Computed values

L12 Pd3Sc in Pm-3m was studied in DFT-PBEsol, where its atomic volume equals 15 Å^3/atom. As measured, it has a volume of 15.50 Å³/atom (diffraction).

Within DFT-r2SCAN, ZrPbO3 in R-3 (ε_[0001] = +1.5%, uniaxial) is found to have a lattice parameter along the a axis of 5.554 Å, a unit-cell parameter c of 19.60 Å, a density ρ of 6.590 g cm⁻³, a mean NN distance of 2.134 Å, a shortest Zr–X distance (X in the first shell) of 2.097 Å and a maximum distance from Zr to its first-shell neighbors of 2.111 Å. Experimentally, unstrained ZrPbO3 (Pbam) has a density of 8.3 g/cm³.

Within PBEsol+DMFT, Mn2Co4AlGe in P4/mmm is found to have a maximum dynamically screened moment of a d shell in the paramagnetic state of 3.317 Bohr magnetons and a largest instantaneous d-electron local moment of 3.517 Bohr magnetons.

Ag4CdAs2 in R-3m was studied in DFT-r2SCAN, where its density ρ equals 8.724 g cm⁻³, its mean NN distance equals 2.745 Å, its lattice parameter along the a axis equals 4.660 Å, its unit-cell parameter c equals 21.07 Å and its average Cd-site bond length (14 nearest neighbors) equals 3.151 Å.

Within MACE-MPA-0 (machine-learned potential), NbSnBaNaO6 in F-43m is found to have a wavenumber of the lowest-lying optical phonon at the Brillouin zone centre (negative if imaginary) of -66.69 1/cm.

NbPtS2TeSe in P1 (P1 order with 60% unlike pairs) was studied in r²SCAN+D3(BJ), where its enthalpy of formation equals -0.7 eV per atom.

Ga2In4Se5S in P3m1 was studied in HSE06+D3, where its calculated energy gap equals 1.3 eV.

Within r²SCAN+D3(BJ), C10H10F4N2Zn in P2_1/c is found to have a calculated minimum direct energy gap of 2.996 eV.

Ca2Ir4GaSi3 in P-4m2 was studied in DFT-PBEsol, where its wavenumber of the lowest-lying optical phonon at the Brillouin zone centre (negative if imaginary) equals 60.59 1/cm.

BiAlZn2O6 in R3 was studied in AM05, where its calculated minimum direct energy gap equals 0.592 eV.

Within MACE-MPA-0 (machine-learned potential), Rb2Ge2Se5 in P21/c is found to have an enthalpy of formation of -0.7 eV per atom.

Cd4SrBaO6 in C2/m was studied in PET-OMat-S (machine-learned potential) (remark: without LO-TO splitting), where its ω_max(Γ) equals 436 1/cm.

Within DFT (LDA), Ag3Au8 in C2/m (remark: doubtful: it includes the strain energy of another functional's geometry) is found to have an enthalpy of formation of 0.0 eV per atom.

Hf2GeSi2 in P4/mbm was studied in LAK, where its electronic density of states near the Fermi level (within about 0.2 eV) equals 0.621 states/eV per atom.

Within DFT-PBEsol, HfGeO4 in C2/m is found to have an atomic volume of 13 Å^3/atom. As measured, HfGeO4 (I41/a) has a volume of 10.34 Å³/atom (diffraction).

C4H6I2N2Zn in Cmcm (at 2 gigapascals) was studied in HSE06+D3, where its lattice parameter along the a axis equals 8.288 Å, its b-axis lattice constant equals 10.61 Å, its unit-cell parameter c equals 10.26 Å, its density ρ equals 2.953 g cm⁻³, its mean NN distance equals 1.356 Å and its shortest N–X distance (X in the first shell) equals 1.148 Å. In the lab, C4H6I2N2Zn (Cmcm) shows a = 8.705, b = 11.391, c = 10.512 Å (220 K, diffraction, on the paper's own axes).

PtVS3Se in Pm (in the unit cell of SnPtS3Se) was studied in rev-vdW-DF2, where its electronic density of states near the Fermi level (within about 0.2 eV) equals 0.638 states/eV per atom, its spin polarisation near the Fermi level equals 78.08 % and its largest local magnetic moment (spin contribution) equals 1.239 Bohr magnetons.

B1 CeN (-1% equibiaxial strain in (111)) was studied in LAK, where its calculated energy gap equals 0.0 eV. In experiments on unstrained CeN (Fm-3m), the band gap is 0 eV (a metal, no gap).

CuPd3Mg4 in R-3m was studied in DFT-PBEsol, where its calculated energy gap equals 0.0 eV.

Within DFT-PBEsol, Mn3Pt3Hf2 in Pmmm is found to have a net magnetic moment μ of 1.1 μB/atom.

Within DFT-PBEsol, MoRaF6 in R-3m (+1% equibiaxial strain in (11-20)) is found to have a net magnetic moment μ of 0.2 μB/atom.

Within LDA+SOC, SnCdS2 in P-3m1 (on the lattice of SnHgS2) is found to have a calculated energy gap of 0.0 eV.

Within GW (G₀W₀@PBE), Al3InP3Sb in Pmm2 (ε_[001] = -1%, uniaxial) is found to have a calculated minimum direct energy gap of 1.565 eV.

Within DFT-PBEsol, AlMn in Pm-3m (ε_[111] = +0.75%, uniaxial) is found to have an atomic volume of 12 Å^3/atom.

CuHfSi in Pnma was studied in SevenNet-0 (machine-learned potential), where its atomic volume equals 15 Å^3/atom.

FeSb2O6 in P-31m (P-31m order with 33% unlike pairs) was studied in DFT-r2SCAN, where its net magnetic moment μ equals 0.5 μB/atom.

Within DFT-r2SCAN, SnPb3Se3Te in Amm2 (-2% equibiaxial strain in (001)) is found to have a calculated energy gap of 0.0 eV.

Within WC, Cd2Mg2CsAs3 in Pmmm is found to have an atomic volume of 27 Å^3/atom.

Within DFT-PBEsol, TaLa3S7 in Cmcm is found to have a direction-averaged hole mass m_h (harmonic mean) of 0.372 m0.

PtNb2Hf3 in Cmmm was studied in SG4, where its electronic density of states near the Fermi level (within about 0.2 eV) equals 1.126 states/eV per atom.

Within MACE-MPA-0 (machine-learned potential), Lu4AsSb2Bi in P2/m is found to have an atomic volume of 27 Å^3/atom.

TiCu2Se2Te in Imm2 (-1.5% equibiaxial strain in (001)) was studied in DFT-r2SCAN, where its atomic volume equals 23 Å^3/atom.